Computed values

SrZnO2 (Pnma)
functional: r²SCAN+D3(BJ)
average volume per atom: 14 Å3/atom
experiment: volume 13.90 Å³/atom (diffraction)

Na2TiCrTe4 (P2/m)
functional: r²SCAN+rVV10
average volume per atom: 26 Å3/atom

CrB-type TaB, [001] axis strained uniaxially by -0.75%
functional: DFT-PBEsol
average volume per atom: 11 Å3/atom
experiment: unstrained TaB (Cmcm): volume 11.21 Å³/atom (diffraction)

Rb2HgTe (Fm-3m)
functional: DFT-r2SCAN
average volume per atom: 40 Å3/atom